First-principles data

Formula; Space group; System; Functional; Remark; Calculated E_gap [eV]; experimental value
delafossite CuInO2; -; -; HSE06; -; 1.7; -
MgPbP2; I-42d; +0.8% uniaxial deformation along [001]; GLLB-SC; -; 1.3; -
Pt2Ni; Immm; ferromagnetically ordered; PBEsol; -; 0.0; -
AgAlSe2; Pna21; -; PBEsol; -; 1.2; AgAlSe2 (chalcopyrite, I-42d): band gap = 2.55 eV
Nb2NiBi; P21/m; under biaxial strain of +1% in the (010) plane; AM05; -; 0.0; -
RbLiCuP; P21/m; -; TASK; -; 1.0; -
HgGeTe; C2/m; at p = 1 GPa; vdW-DF-cx; -; 0.0; -
Zr5WZn2; I4/mmm; fixed Ti5WZn2 cell; HSE06; -; 0.0; -
Ca2SbPO6; Cmcm; -; HSE06; -; 4.2; -
Zn3STe2; C222; C222-ordered; HSE06; -; 1.2; -
Co5Pd; P4/mmm; -; PBEsol; -; 0.0; -
La2TaNbO8; C2; under biaxial strain of -1.6% in the (100) plane; HSE06; -; 5.4; -
CdHfNbC; P2/m; -; PBEsol; -; 0.0; -
CsHBr2; I4/mcm; shear strain of +0.75% between the [110] and [001] directions; HSE06; -; 5.7; -
Na4MgSi2Se6; C2; -3% uniaxial deformation along [100]; HSE06; -; 3.7; unstrained Na4MgSi2Se6 (C2): band gap = 2.85 eV (UV-vis-NIR diffuse reflectance)
K3Cl2Br; P-3m1; -; WC; -; 4.6; -
C7F9N; Fdd2; -; HSE06+D3(BJ); -; 5.8; -
1T-PtS2; P-3m1; -; r2SCAN+D3(BJ)-ATM; -; 0.9; band gap = 0.95 eV
MgSn3PbSe5; Cm; -0.5% uniaxial deformation along [001]; HSE06; -; 0.5; -
WSiC2; R3m; +0.8% uniaxial deformation along [1-100]; r2SCAN+rVV10; -; 0.0; -
Ca2BiI; Imma; -; HSE12s; -; 0.9; -
Sb4Te3; R-3m; -; HSE06+D3(BJ); -; 0.0; -
LaAgO2; P63/mmc; fixed GdAgO2 cell; HSEsol; -; 4.1; -
lonsdaleite Ge; -; ε_biax = +4.5% in the (11-20) plane, all other strains zero; r²SCAN; -; 0.0; -
In5P2Bi2Sb; C2; under biaxial strain of -0.75% in the (001) plane; HSE06; -; 0.0; -
La2AgSi; Fm-3m; -; HSE06; -; 0.0; -
Zr4NiPt3Ge4; Pm; +1.5% uniaxial strain along [010]; PBEsol; -; 0.0; -
ordered Sn0.25Ge0.125Si0.625; Amm2; -; r²SCAN; -; 0.5; -
Ta3ZnN; Cmcm; at 4 GPa; HISS; -; 0.0; -
ordered CdS0.5Se0.5; P3m1; -; HSE06@PBE; -; 1.5; -
KAlTe2; P42/m; under biaxial strain of +3% in the (001) plane; evGW0@PBEsol; -; 3.8; -
cassiterite (SnO2); -; shear strain of +2.25% between the [110] and [001] directions; r²SCAN; doubtful: two programs disagree under PBEsol; 1.7; SnO2 (P42/mnm): band gap = 3.7 eV (n-type)